{"formula": "Tl2S3", "sg": "P61", "xc": "DFT-HSE06", "theoretical band gap [eV]": 1.2}
{"formula": "CdZn3S4", "sg": "P-43m", "experiment": "Cd0.25Zn0.75S (alloy, P63mc): band gap = 3.2 eV (film, optical absorption)", "xc": "HSE06+D3", "theoretical band gap [eV]": 3.0}
{"formula": "Ag4CrIr3(SO4)8", "sg": "P-1", "xc": "r2SCANh", "theoretical band gap [eV]": 2.9}
{"formula": "LiVN2", "sg": "Pna21", "xc": "an optimally tuned hybrid", "theoretical band gap [eV]": 2.0}
{"formula": "Nb3Rh7", "sg": "C2/m", "xc": "DFT-r2SCAN", "theoretical band gap [eV]": 0.0}
{"formula": "MgGeTeO6", "sg": "P312", "xc": "DFT-HSE06", "theoretical band gap [eV]": 4.7}
{"formula": "FeCoSi", "sg": "Pnma", "xc": "DFT-r2SCAN", "theoretical band gap [eV]": 0.0}
{"formula": "Zn2GeSiAs4", "sg": "I-4", "xc": "DFT-HSE06", "theoretical band gap [eV]": 1.4}
{"formula": "orthorhombic rubidium molybdate", "sg": "Pnma", "case": "start: r²SCAN", "xc": "GW (G0W0@r2SCAN)", "theoretical band gap [eV]": 7.5}
{"formula": "Ta2Mn3Ge", "sg": "P6_3/mmc", "xc": "DFT-r2SCAN", "theoretical band gap [eV]": 0.0}
{"formula": "NiHg7As8P8", "sg": "P1", "xc": "DFT-HSE06", "theoretical band gap [eV]": 0.3}
{"formula": "Bi2SiO5", "sg": "Cmc21", "xc": "HSE06 with spin-orbit coupling", "theoretical band gap [eV]": 3.7}
{"formula": "α'-strontium orthosilicate", "sg": "Pnma", "xc": "DFT-HSE06", "theoretical band gap [eV]": 6.2}
{"formula": "silicon monosulfide", "sg": "Pnma", "xc": "DFT-HSE06", "theoretical band gap [eV]": 0.0}
{"formula": "Ca2CdZn2Se5", "sg": "I-4m2", "xc": "DD-r2SCANH with spin-orbit coupling", "theoretical band gap [eV]": 2.8}
{"formula": "tribarium tungstate", "sg": "Fm-3m", "xc": "DFT-HSE06", "theoretical band gap [eV]": 4.1}
{"formula": "BaZn(CO3)2", "sg": "R-3", "xc": "DFT-HSE06", "theoretical band gap [eV]": 5.9}
{"formula": "BaSr(O2)2", "sg": "C2/m", "xc": "DFT-HSE06", "theoretical band gap [eV]": 4.7}
{"formula": "ZrTiS6", "sg": "Pm", "xc": "DFT-HSE06", "theoretical band gap [eV]": 1.5}
{"formula": "Sc16InGe7Se32", "sg": "P-43m", "xc": "HSEsol", "theoretical band gap [eV]": 0.0}
{"formula": "In3GaN4", "sg": "P6_3mc", "xc": "DFT-HSE06", "theoretical band gap [eV]": 1.1}
{"formula": "monoclinic yttrium oxytungstate", "xc": "DFT-r2SCAN", "theoretical band gap [eV]": 3.8}
{"formula": "V2Mo2O11", "sg": "R-3m", "xc": "DFT-HSE06", "theoretical band gap [eV]": 1.8}
{"formula": "Gd8MnAl7O24", "sg": "P-1", "xc": "DFT-HSE06", "theoretical band gap [eV]": 3.1}